Computed values

compound & symmetry & case & method & remark & result & measured \\
\hline
La3Ta2N3O4 & I-4m2 & -0.75% uniaxial strain along [110] & GGA-PBEsol & - & V/N 13.9 Å3/atom & - \\
ordered Cd$_{0.5}$Zn$_{0.5}$SnO$_3$ & R3, No. 146 & (0001)-plane biaxial strain: +1%, cell clamped out of plane & SevenNet-0 (machine-learned potential) & - & E$_{strain}$ 2.820 meV/atom; avg. in-plane stress (+ = tension) 3.477 GPa & - \\
ScAlO3 & R3c & - & LDA & - & elastic constant C$_{13}$ 100.2 GPa; elastic constant C$_{33}$ 254.2 GPa; elastic constant C$_{44}$ 111.4 GPa; isotropic Poisson ratio (VRH) 0.264; polycrystalline longitudinal sound velocity 8.991 km/s; aggregate shear-wave velocity V$_S$ 5.090 km/s & ScAlO3 (Pnma): transverse speed of sound 4.86 km/s (polycrystal, bulk density 4.15 g/cm3); ScAlO3 (perovskite, Pnma): longitudinal speed of sound 10.08 km/s (isotropic aggregate value) \\
BaZrGa2Pb2 & Amm2 & - & PET-OMat-S (machine-learned potential) & without LO-TO splitting & highest-frequency Γ mode without LO–TO splitting 175 cm^-1 & - \\
Hf$_2$Zr$_5$N$_7$ & R-3m, No. 166 & (0001)-plane biaxial strain: -2.25%, cell clamped out of plane & GGA-PBE & - & average nearest-neighbor distance 2.246 Å; smallest first-neighbour distance of zirconium 2.257 Å; largest Zr–ligand distance in the first coordination shell 2.285 Å & - \\
AlN & - & - & LDA & - & V/N 10.1 Å3/atom & volume 10.43 Å³/atom (diffraction) \\
Pb$_6$SeTe$_5$ & P2/m, No. 10 & - & GGA-PBE & without LO-TO splitting & highest-frequency Γ mode without LO–TO splitting 116 cm^-1 & - \\
BaCaSi4 & C2221 & +2.25% biaxial strain in the (010) plane & vdW-DF2 & - & N(E) within ~0.4 eV of E$_F$ 0.211 states/eV per atom & - \\
PtNiGe$_2$ & Pmn2$_1$, No. 31 & under uniaxial strain of +1% in the [001] direction & GGA-PBE & - & lattice constant a 3.638 Å; b lattice parameter 5.561 Å; c 6.124 Å; calculated density 10.70 g/cm³; average nearest-neighbor distance 2.453 Å; smallest first-neighbour distance of germanium 2.439 Å & - \\
ordered ZnIn$_{0.5}$Al$_{1.5}$O$_4$ & R-3m, No. 166 & - & GGA-PBE & doubtful: it includes the strain energy of another functional's geometry & enthalpy of formation -2.25 eV per atom & - \\
Hf$_2$Pd & I4/mmm, No. 139 & - & LDA & doubtful: it includes the strain energy of another functional's geometry & enthalpy of formation -0.51 eV per atom & - \\
RuZrMo$_4$N$_6$ & P3m1, No. 156 & - & GGA-PBEsol & - & N(E) within ~0.4 eV of E$_F$ 0.549 states/eV per atom & - \\
RuNi & R-3m, No. 166 & +2% isotropic strain within the (0001) plane & PW91 & - & theoretical energy band gap 0.00 eV & - \\
Janus SnSSe & - & - & PBE0@PBE & - & theoretical direct band gap 2.664 eV & - \\
ordered Hg$_{0.5}$Zn$_{0.5}$Se$_{0.5}$Te$_{0.5}$ & P3m1, No. 156 & - & Stillinger-Weber (force field) & - & shear modulus (VRH average) 19.10 GPa; Young's modulus (Voigt–Reuss–Hill average) 51.40 GPa; elastic constant C$_{11}$ 76.04 GPa; elastic constant C$_{12}$ 42.76 GPa; elastic constant C$_{13}$ 42.51 GPa; elastic constant C$_{33}$ 94.40 GPa & - \\
Cu3Au-type MnNi$_3$ & - & - & GGA-PBEsol & - & magnetic moment 1.13 Bohr magnetons per atom & saturation moment per atom 1.02 μB (Cu3Au type (L1_2)) \\